Experimentally, Ag2WO4 (Fd-3m) has a band gap of 3.21 eV (powder, diffuse reflectance). Within PBE0, γ-silver(I) tungstate (based on the r2SCAN crystal structure) is found to have a calculated band gap of 4.04 eV.
Within r²SCAN, YAl2 (Fd-3m) is found to have a binding energy per atom relative to free atoms of 4.36 eV atom⁻¹.
Measurements on K2ZnSn2Se6 (P4/ncc) find a volume of 29.55 Å³/atom (293 K, diffraction). Within SCAN, tetragonal K$_2$ZnSn$_2$Se$_6$ (P4/ncc) is found to have a mean atomic volume of 30.3 Å3/atom.
When CdTe (F-43m) is measured, the bulk modulus is 42 GPa (zincblende). cadmium telluride was studied in revTPSS, where its compression modulus equals 38 GPa.
Within r2SCAN+rVV10 with independent particles and HSE06's gap, tetragonal HgIn$_2$Te$_4$ (I$\bar{4}$2m) (structure relaxed with r2SCAN+rVV10) (remark: at long wavelengths) is found to have a refractive index of 3.10 and a Δn of 0.0239.
V6O13 (C2/m) was studied in HSE06+D3, where its magnetic moment equals 0.21 μ_B/atom.
Measurements on Nb3Se5Cl7 (P21/m) find a band gap of 1.49 eV (monoclinic, 300 K). Within r2SCAN with spin-orbit coupling, monoclinic Nb$_3$Se$_5$Cl$_7$ (P2$_1$/m) (structure relaxed with r2SCAN+rVV10) is found to have a calculated band gap of 1.25 eV.
monoclinic bis-boronic acid (P2$_1$/c) was studied in HSEsol, where its calculated band gap equals 6.19 eV.
As measured, Mo3Ga (Pm-3n) has a = 4.938 Å (45 K, diffraction). A15 Mo$_3$Ga (Pm$\bar{3}$n) was studied in GGA-PBEsol, where its lattice constant a equals 4.914 angstrom.
Measurements on Mg2Si (Fm-3m) find a zone-centre TO phonon of 267 cm⁻¹ (fluorite, infrared-active F1u mode). antifluorite magnesium silicide was studied in RPBE, where its zone-center TO phonon frequency equals 265 cm^-1.
Within r2SCAN0, B27 iron monoboride is found to have an elastic stiffness constant C$_{33}$ of 307 GPa, an elastic stiffness constant C$_{44}$ of 135 GPa and an elastic stiffness constant C$_{66}$ of 158 GPa.
Ag4V2O7 (Pbca) was studied in LDA (remark: it relaxed far from the starting structure), where its mean atomic volume equals 12.7 Å3/atom.
Measurements on CdSiP2 (I-42d) find a formation enthalpy of -108.8 kJ/mol. Within GGA-PBEsol, CdSiP2 (I-42d) is found to have a heat of formation of -0.21 eV atom⁻¹.
Within LDA, YAB (YAB) (R32) is found to have a heat of formation of -3.19 eV atom⁻¹.
In the lab, CaCO3 (R-3c) shows a C33 of 84 GPa (calcite), a C44 of 34.2 GPa (calcite, single crystal, 298 K) and a C66 of 46 GPa (Brillouin scattering). Within AM05, calcite CaCO3 (R-3c) is found to have an elastic stiffness constant C$_{33}$ of 83.7 GPa, an elastic stiffness constant C$_{44}$ of 32.4 GPa and an elastic stiffness constant C$_{66}$ of 45.3 GPa.
Within r2SCANh, cubic yttrium hexaboride (Pm$\bar{3}$m) is found to have an elastic stiffness constant C$_{33}$ of 488 GPa, an elastic stiffness constant C$_{44}$ of 36.4 GPa and an elastic stiffness constant C$_{66}$ of 36.4 GPa.
As measured, AlO(OH) (Pmn21) has a shear modulus of 145.2 GPa (single crystal, Brillouin scattering). δ-aluminium oxyhydroxide (Pmn2$_1$) was studied in RPBE, where its isotropic shear modulus equals 112 GPa, its E (polycrystalline average) equals 258 GPa, its polycrystalline Poisson's ratio ν equals 0.149, its elastic stiffness constant C$_{11}$ equals 376 GPa, its elastic stiffness constant C$_{12}$ equals 60.2 GPa and its elastic stiffness constant C$_{13}$ equals 97.7 GPa.
As measured, TbO2 (Fm-3m) has a = 5.22 Å (fluorite type). Within LDA+U, fluorite terbium dioxide (Fm$\bar{3}$m) (4f states included as valence states) is found to have a lattice constant a of 5.201 angstrom.
Experimentally, GdB6 (Pm-3m) has a bulk modulus of 190 GPa (single crystal, 298 K, X-ray compression). Within r²SCAN, cubic gadolinium hexaboride (Pm$\bar{3}$m) is found to have a compression modulus of 179 GPa.
Experimentally, AgBiP2Se6 (R-3) has a band gap of 1.44 eV (single crystal, optical transmission). Within HSE06 with spin-orbit coupling, rhombohedral AgBiP$_2$Se$_6$ (R$\bar{3}$) (structure relaxed with r2SCAN+rVV10) is found to have a calculated band gap of 1.59 eV.
Experimentally, NiS (R3m) has a = 9.616, c = 3.152 Å (millerite). millerite (nickel(II) sulfide) (R3m) was studied in BLYP, where its lattice constant a equals 9.797 angstrom and its lattice constant c equals 3.229 angstrom.
Measurements on BaTiO3 (P4mm) find a band gap of 3.3 eV (n-type). Within revPBE+D3, tetragonal BTO is found to have a calculated band gap of 1.89 eV.
In experiments on SiAs2 (Pa-3), a = 6.023 Å (diffraction). cubic silicon diarsenide was studied in BLYP, where its lattice constant a equals 6.280 angstrom.
In the lab, FeCO3 (R-3c) shows a volume of 9.76 Å³/atom (diffraction). Within PBEsol, at 300 K with vibrations, on the crystal relaxed again in that, siderite (iron carbonate) (R$\bar{3}$c) is found to have a mean atomic volume of 9.5 Å3/atom.